Simulation summary

When ScCr6Ge6 (space group Amm2) is calculated with r²SCAN (remark: without LO-TO splitting), the highest optical phonon frequency at Γ is 342 cm^-1.
We ran r2SCAN+rVV10 on BaCu2ZrSe4 (space group I222) (remark: has imaginary modes; without LO-TO splitting) and found that its highest optical phonon frequency at Γ is 278 cm^-1.
We ran r²SCAN on BiV3O9 (space group C2221) (remark: has imaginary modes; without LO-TO splitting) and found that its highest optical phonon frequency at Γ is 990 cm^-1.
When F4 V1 (space group P2_1/c, monoclinic) is calculated with PBEsol+U (remark: without LO-TO splitting), the highest optical phonon frequency at Γ is 773 cm^-1.
When Na5 O6 Pu1 (space group C2/m, monoclinic) is calculated with r²SCAN (remark: without LO-TO splitting), the highest optical phonon frequency at Γ is 663 cm^-1.
We ran r²SCAN on Lu2MnS4 thiospinel (remark: without LO-TO splitting) and found that its highest optical phonon frequency at Γ is 343 cm^-1.
When Fe2HfF8 (space group I-42m) is calculated with r2SCAN+U (remark: without LO-TO splitting), the highest optical phonon frequency at Γ is 616 cm^-1.
When SrCa3V4O12 (space group Pm) is calculated with r2SCAN+U (remark: without LO-TO splitting), the highest optical phonon frequency at Γ is 782 cm^-1.
When Ba4 Fe1 O10 Ti2 (space group Cmce, orthorhombic) is calculated with r2SCAN+U (remark: without LO-TO splitting), the highest optical phonon frequency at Γ is 797 cm^-1.
We ran r2SCAN+U on La4 Mg1 Mn3 O12 (space group P-1, triclinic) (remark: has imaginary modes; without LO-TO splitting) and found that its highest optical phonon frequency at Γ is 663 cm^-1.
When As1 Mn1 O8 Y2 (space group I-4m2, tetragonal) is calculated with r2SCAN+U (remark: without LO-TO splitting), the highest optical phonon frequency at Γ is 882 cm^-1.
We ran r²SCAN on K1 N2 O6 Rb1 (space group C2/c, monoclinic) (remark: without LO-TO splitting) and found that its highest optical phonon frequency at Γ is 1419 cm^-1.
We ran r2SCAN+rVV10 on P1 S4 Sr1 (space group P-1, triclinic) (remark: without LO-TO splitting) and found that its highest optical phonon frequency at Γ is 621 cm^-1.
When Ga1 In7 O12 (space group C2/c, monoclinic) is calculated with r²SCAN (remark: without LO-TO splitting), the highest optical phonon frequency at Γ is 637 cm^-1.
When beta-Cu3V2O8 is calculated with r²SCAN (remark: without LO-TO splitting), the highest optical phonon frequency at Γ is 896 cm^-1.
When cotunnite-type BaF2 is calculated with r²SCAN (remark: without LO-TO splitting), the highest optical phonon frequency at Γ is 338 cm^-1. Experimentally, BaF2 (fluorite, Fm-3m) has a highest zone-centre phonon of 240.9 cm⁻¹ (single crystal, 300 K, Raman spectroscopy).